Computed values

At the MS1 level, CoZnSb (F-43m, cubic) shows a calculated bandgap of 0.00 eV. At the HISS level, CuSn4 (Ccce, orthorhombic) (uniaxial [010] strain of +2%) shows a calculated bandgap of 0.00 eV. According to r2SCAN meta-GGA, LaRhAs (I4_1md, tetragonal) (-2.25% isotropic strain within the (001) plane) has a calculated bandgap of 0.00 eV. At the r2SCAN+D3(BJ)-ATM level, Rb2AgZrOF5 (I4mm, tetragonal) shows a calculated bandgap of 3.21 eV. At the r2SCAN+D3(BJ) level, chlorine (I4/m, tetragonal) (remark: doubtful: two programs disagree under rVV10) shows a calculated bandgap of 2.67 eV. According to HSE06 hybrid DFT, Mo2Ru (I4/mmm, tetragonal) (same cell size and shape as Ta2Ru) has a calculated bandgap of 0.00 eV. According to HSE06 hybrid DFT, NbWSiC3 (P3m1, trigonal) (+0.8% isotropic strain within the (10-10) plane) has a calculated bandgap of 0.00 eV. At the HSE06+D3 level, Al3GaS4F4 (P3m1, trigonal) shows a calculated bandgap of 4.98 eV. At the HSE12s+SOC level, YCuNiP2 (I-4m2, tetragonal) shows a calculated bandgap of 0.00 eV. According to MVS, In3AlP4 (I-42m) has a calculated bandgap of 2.29 eV. Experimentally, In3AlP4 (alloy, P63mc) has a band gap of 2.05 eV (nanostructure, 300 K, cathodoluminescence). At the DD-RSH-CAM level, Cs4SeS5 (Cm, monoclinic) (same cell size and shape as Fr4SeS5) shows a calculated bandgap of 3.51 eV. According to DFT (PBEsol), Be2PbSiP4 (I-4) has a calculated bandgap of 0.00 eV. At the DFT-LDA level, Ga2LuAlS6 (R3, rhombohedral) shows a calculated bandgap of 1.34 eV. At the ωB97X level, BaAs2Sb (C2/m, monoclinic) shows a calculated bandgap of 4.64 eV. At the HSE06 hybrid DFT level, BaMgTe2 (P4/mmm, tetragonal) shows a calculated bandgap of 0.41 eV. At the DFT (PBEsol) level, GaAlO3 (Cm) (remark: doubtful: it relaxed to a cell whose proportions differ from the given one's by over 8%) shows a calculated bandgap of 3.13 eV. As measured, GaAlO3 (alloy, R-3c) has a band gap of 6.45 eV (film, XPS energy-loss onset).